{"compound": "Ta2Mo", "space_group": "P-3m1, #164", "method": "MACE-MPA-0 (machine-learned potential)", "bulk elastic modulus [GPa]": 244}
{"compound": "TiTaRuCo5", "space_group": "Pmm2", "system": "neutral Ti vacancy, 32-atom cell, from the pure elements", "method": "r²SCAN", "remark": "doubtful: the cells may be in different spin or electronic states, so their differences needn't come from the stated change", "formation enthalpy [eV]": 1.25}
{"compound": "Zr2TiSnS8", "space_group": "P2/m", "system": "N substituting for S (site 2 of 4), 1 in 16", "method": "HSE06+D3(BJ)", "remark": "doubtful: it includes the strain energy of another functional's geometry", "substitution energy [eV]": 2.32}
{"compound": "TiAl6", "space_group": "C2/m, #12", "system": "neutral Al vacancy (next to 10 Al and 2 Ti), calculated in a cell of 56 atoms", "method": "HSE06", "mean density of states in a window of roughly ±0.4 eV centred on E_F [states/eV per atom]": 0.482}
{"compound": "chalcopyrite AgAlS2", "space_group": "I-42d", "system": "Mo substituting for Ag, 1 in 8", "lab value": "undoped AgAlS2 (I-42d): band gap 3.13 eV (single crystal, room-temperature gap)", "method": "r²SCAN", "remark": "doubtful", "computed widest band gap in the vicinity of the Fermi level [eV]": 0.609}
{"compound": "WMoS2Te2", "space_group": "P2/m", "system": "sheet, 2 layers", "method": "GW (G₀W₀@r2SCAN)", "computed direct gap E_g,dir [eV]": 1.902}
{"compound": "wolframite-type zinc tungstate", "system": "P-for-Zn substitution, 1/8 substitution", "method": "r2SCAN+rVV10", "substitution energy [eV]": 2.97}
{"compound": "WCr", "system": "(001) slab, ~12 Å thick, outermost W replaced by Mo", "method": "GGA-PBEsol", "⟨d_NN⟩ [Å]": 2.527, "thickness d from the bottommost to the topmost atom [Å]": 10.06, "shortest interatomic distance between a substituted site and the remainder of the film [Å]": 2.494}
{"compound": "CaZrP2", "space_group": "R3m", "system": "(11-20) surface, 9.4 Å film", "method": "LDA", "remark": "doubtful: it includes the strain energy of another functional's geometry", "surface energy [J m⁻²]": 1.34}
{"compound": "HfZr2O", "space_group": "Pnna, #52", "system": "neutral Hf vacancy, 32-site supercell, all Δμ = 0 relative to the elemental phases", "method": "HSE06", "remark": "doubtful: it includes the strain energy of another functional's geometry", "formation enthalpy [eV]": 3.11}
{"compound": "Y4AlCl5", "space_group": "C2/m, #12", "method": "PET-MAD-S 1.6 (machine-learned potential)", "Voigt–Reuss–Hill shear modulus [GPa]": 16.44, "Hill-averaged Young's modulus [GPa]": 41.06, "Poisson's ratio ν_H in the Hill approximation": 0.248, "longitudinal acoustic velocity (polycrystalline average) [km/s]": 3.810, "v_t (polycrystal) [km/s]": 2.204, "Debye temperature derived from elastic moduli [K]": 241.4}
{"compound": "Au5Zn4Al", "space_group": "P4/mmm, #123", "method": "GGA-PBEsol", "remark": "doubtful", "mean density of states in a window of roughly ±0.4 eV centred on E_F [states/eV per atom]": 0.223}
{"compound": "PdBiAs", "space_group": "P213, #198", "method": "GGA-PBEsol", "remark": "without LO-TO splitting", "maximum zone-center phonon frequency (no LO-TO splitting) [cm⁻¹]": 203}
{"compound": "Ca3AuIn3Ge2 (10-10)", "space_group": "P-62m, #189", "system": "12.7 Å thick layer", "method": "optB88-vdW", "computed E_gap [eV]": 0.00}
{"compound": "ordered W0.25Mo0.75S0.5Se1.5", "space_group": "Pm, #6", "system": "neutral antisite Se on the S sublattice (next to 2 Mo and 1 W), 24-site supercell, all Δμ = 0 relative to the elemental phases", "method": "PET-OMAD-S (machine-learned potential)", "remark": "doubtful: it includes the strain energy of another functional's geometry", "formation enthalpy [eV]": 0.39}
{"compound": "Sr2FeNiO6", "space_group": "Fm-3m, #225", "method": "HSE06", "remark": "doubtful", "spin polarization around the Fermi energy [%]": 68.47}
{"compound": "Ba3CrN3 (0001)", "space_group": "P63/m, #176", "system": "10.8 Å thick layer", "method": "r²SCAN", "surface energy [J m⁻²]": 0.58}
{"compound": "ordered W0.75Mo0.25Se0.75Te1.25", "space_group": "Cm, #8", "system": "neutral Se vacancy (site 2 of 3), 24-site supercell, all Δμ = 0 relative to the elemental phases", "method": "PET-OMAD-S (machine-learned potential)", "remark": "doubtful: it includes the strain energy of another functional's geometry", "formation enthalpy [eV]": 3.36}
{"compound": "GaAlNP", "space_group": "Pmc21", "system": "(110) surface, 12.1 Å film", "method": "HSE06", "E_vac − E_CBM [eV]": 3.72}
{"compound": "ThPt2", "space_group": "I4/mmm, #139", "method": "r²SCAN", "E_form [eV atom⁻¹]": -1.34}
{"compound": "Sr2Cu (101)", "space_group": "I4/mmm, #139", "system": "11.0 Å thick layer", "method": "rev-vdW-DF2", "remark": "doubtful: it includes the strain energy of another functional's geometry", "surface energy [J m⁻²]": 0.60}
{"compound": "double perovskite Ca2CoTeO6", "lab value": "ordered moment 2.37 μB (for Co, at 2.2 K, by neutron diffraction, on a powder)", "method": "r2SCAN+rVV10", "maximum site-projected spin moment [Bohr magnetons]": 2.631}
{"compound": "La2NbO5", "space_group": "I4/m, #87", "method": "r²SCAN", "lattice parameter a [Å]": 8.995, "lattice parameter c [Å]": 6.177}
{"compound": "ordered W0.5Mo0.5SSe", "space_group": "Pmc21, #26", "lab value": "W0.5Mo0.5SSe (alloy, P63/mmc): optical gap 1.74 eV (nanostructure, UV-Vis absorbance)", "method": "rev-vdW-DF2", "computed direct gap E_g,dir [eV]": 1.284}
{"compound": "Co4InO8 (001)", "space_group": "F-43m, #216", "system": "4.1 Å thick layer", "method": "LDA+U", "net magnetization [μB per atom]": 0.54}
{"compound": "Ag2CuVTe4", "space_group": "P-42m, #111", "system": "Co-for-Cu substitution, 1/4 substitution", "method": "rMS-RPBEl", "computed widest band gap in the vicinity of the Fermi level [eV]": 0.392, "computed HOMO-LUMO gap [eV]": 0.392}
{"compound": "ordered Ta0.8Nb0.2W (110)", "space_group": "P4/mmm, #123", "system": "9.1 Å thick layer", "method": "HSE06", "remark": "doubtful: it includes the strain energy of another functional's geometry", "surface energy [J m⁻²]": 3.15}
{"compound": "MnCo4Ni4 (100)", "space_group": "I4/mmm, #139", "system": "7.4 Å thick layer", "method": "r²SCAN", "net magnetization [μB per atom]": 1.59}
{"compound": "CrRh2Pt3", "space_group": "Cm", "method": "LDA", "net magnetization [μB per atom]": 0.00}
{"compound": "ordered Ta0.5Nb0.5WS4", "space_group": "P-6m2, #187", "system": "Cl-for-S substitution (site 2 of 4), 1/24 substitution", "method": "r2SCAN+D3(BJ)", "mean density of states in a window of roughly ±0.4 eV centred on E_F [states/eV per atom]": 0.415}
{"compound": "ScPdCu (100)", "space_group": "Cmcm, #63", "system": "6.4 Å thick layer", "method": "HSE06", "mean density of states in a window of roughly ±0.2 eV centred on E_F [states/eV per atom]": 0.401}
{"compound": "Ag2CdSiS3Se (010)", "space_group": "Cm, #8", "system": "11.7 Å thick layer", "method": "GGA-PBEsol", "surface energy [J m⁻²]": 0.42}